DFT results

C13H16Ru [P-1] was studied in r²SCAN+D3(BJ), where its distance from ruthenium to the furthest atom in its first coordination sphere equals 2.258 angstrom.
Within HSE06 hybrid DFT, KNbO3 [P4mm] (strained +1.8% in shear between [110] and [001]) is found to have a calculated lowest direct band-gap energy E_dir of 4.358 eV, an energy difference ΔE with respect to the unstrained lattice of -0.179 meV atom⁻¹ and a tangential stress of 1.183 GPa.
ilmenite CdTiO3 [R-3] (2 GPa) was studied in DFT (PBEsol), where its calculated lowest direct band-gap energy E_dir equals 3.127 eV. In experiments on CdTiO3 (R-3), the band gap is 4.03 eV (film, 174.85 nm, UV-Vis transmission).
Within DFT-LDA, InNbS3 [P2_1/m] ((100) biaxial strain, ε = +0.5%) is found to have a N(E) within ~0.2 eV of EF of 0.217 states/eV per atom.
CoNiV2Sb4 [P-3m1] was studied in DFT (PBEsol), where its N(E) within ~0.4 eV of EF equals 0.770 states/eV per atom.
Within rVV10, CCl3F [Pnma] (remark: doubtful) is found to have an orientationally averaged effective hole mass (harmonic average) of 3.681 m0.
ScAuAl [P-62m] was studied in optPBE-vdW, where its atomic volume equals 18.8 Å³ per atom.
TaAu5 [P4/mmm] (uniaxial strain ∥ [100]: -1.5%) was studied in EAM (force field), where its energy difference ΔE with respect to the unstrained lattice equals 1.523 meV atom⁻¹ and its applied uniaxial stress (σ > 0 for tension) equals -1.955 GPa.